{"formula": "cubic LaAlO3", "sg": "Pm-3m", "measured": "LaAlO3 (perovskite): band gap 5.6 eV (d-state bandgap)", "xc": "GW (G₀W₀@PBE)", "calculated bandgap energy [eV]": 4.70}
{"formula": "ordered Ge0.5Si0.5O2", "sg": "P2, monoclinic", "xc": "r2SCAN", "calculated density [g/cm3]": 3.489, "mean distance to the closest neighbouring atom [Å]": 1.651, "lattice parameter a [Å]": 5.529, "unit-cell edge length b [Å]": 4.951, "c [Å]": 8.592, "β angle of the conventional unit cell [°]": 90.07}
{"formula": "yttrium monoaluminate", "sg": "Imma, orthorhombic", "measured": "YAlO3 (P63/mmc): volume 12.34 Å³/atom (diffraction)", "xc": "SevenNet-0 (machine-learned potential)", "volume [Å^3/atom]": 10.4}
{"formula": "TiSn2S6", "sg": "P-3m1, trigonal", "case": "(0001) in-plane biaxial strain of -2.4%", "xc": "LDA", "calculated E_g (direct) [eV]": 0.471}